{"compound": "Li2TiSe3", "space_group": "Imm2", "method": "PBEsol", "cell volume per atom [Å³ per atom]": 24}
{"compound": "Ag6AsPS8", "space_group": "Pm, no. 6", "system": "-1.6% strain applied along the [100] axis", "method": "HSE06", "cell volume per atom [Å³ per atom]": 22}
{"compound": "MoTa4NbC6", "space_group": "P3m1", "method": "r2SCAN", "cell volume per atom [Å³ per atom]": 11}
{"compound": "BaNaN (barium sodium nitride)", "space_group": "I4mm, no. 107", "method": "HSE06", "cell volume per atom [Å³ per atom]": 21}
{"compound": "Ga3NSb2", "space_group": "F222", "method": "HSE06", "cell volume per atom [Å³ per atom]": 22}
{"compound": "Cs2SnHgBr6 (cesium tin mercury bromide)", "space_group": "R-3, no. 148", "method": "PET-OMAD-S (machine-learned potential)", "cell volume per atom [Å³ per atom]": 36}
{"compound": "MgO", "space_group": "P42/mnm", "method": "r2SCAN", "cell volume per atom [Å³ per atom]": 12, "expt.": "MgO (Fm-3m): volume 9.34 Å³/atom (296 K, diffraction)"}
{"compound": "W-Pd-Ag compound WPd2Ag", "space_group": "P4/mmm, no. 123", "method": "optB88-vdW", "cell volume per atom [Å³ per atom]": 16}
{"compound": "GaInSbAs", "space_group": "Pmc21, no. 26", "method": "vdW-DF3-opt1", "cell volume per atom [Å³ per atom]": 29}
{"compound": "Zn2LaAs2 (zinc lanthanum arsenide)", "space_group": "P-3m1, no. 164", "method": "PBEsol", "cell volume per atom [Å³ per atom]": 21}
{"compound": "SnSSe", "space_group": "Cc, no. 9", "method": "MS1", "cell volume per atom [Å³ per atom]": 32}
{"compound": "antimony(III) bromide", "space_group": "P-1, no. 2", "method": "PBEsol+D3(BJ)", "remark": "doubtful", "cell volume per atom [Å³ per atom]": 30, "expt.": "SbBr3 (P212121): volume 34.39 Å³/atom (diffraction)"}
{"compound": "Ti-Ir-Sn compound TiIr2Sn", "space_group": "I4/mmm, no. 139", "method": "PET-MAD-S 1.6 (machine-learned potential)", "cell volume per atom [Å³ per atom]": 16}
{"compound": "VB3 (vanadium boride)", "space_group": "C2/m, no. 12", "method": "HSE06", "cell volume per atom [Å³ per atom]": 8}
{"compound": "Y2ScRh3Ni3In3", "space_group": "Imm2", "system": "-0.5% biaxial strain in the (010) plane", "method": "PET-OMAD-S (machine-learned potential)", "cell volume per atom [Å³ per atom]": 17}
{"compound": "Ca3MgSe4 (calcium magnesium selenide)", "space_group": "P-43m, no. 215", "method": "r2SCAN", "cell volume per atom [Å³ per atom]": 33}
{"compound": "Zn2SSe", "space_group": "R3m, no. 160", "system": "+1% (0001) biaxial strain", "method": "Stillinger-Weber (force field)", "cell volume per atom [Å³ per atom]": 22}
{"compound": "Ba2AuP (barium gold phosphide)", "space_group": "R3m, no. 160", "method": "PBEsol", "cell volume per atom [Å³ per atom]": 35}
{"compound": "ZrAl3-type Pd3In", "space_group": "I4/mmm", "system": "-2% biaxial strain in the (100) plane", "method": "PET-MAD-S 1.6 (machine-learned potential)", "cell volume per atom [Å³ per atom]": 16}
{"compound": "ScAl2N3 (scandium aluminum nitride)", "space_group": "I-4m2, no. 119", "system": "at 5 GPa", "method": "WC", "cell volume per atom [Å³ per atom]": 11}
{"compound": "Ga2Al2As3Sb", "space_group": "C2", "system": "-1% biaxial strain in the (001) plane", "method": "GFN1-xTB (tight binding)", "cell volume per atom [Å³ per atom]": 24}
{"compound": "La2LiC3O9F", "space_group": "P-6m2, no. 187", "method": "PBEsol", "cell volume per atom [Å³ per atom]": 12}
{"compound": "CsAlS2 (cesium aluminum sulfide)", "space_group": "C2/c, no. 15", "method": "PBEsol", "cell volume per atom [Å³ per atom]": 30}
{"compound": "VTi2GeSi5", "space_group": "C2, no. 5", "method": "PET-MAD-S 1.6 (machine-learned potential)", "cell volume per atom [Å³ per atom]": 14}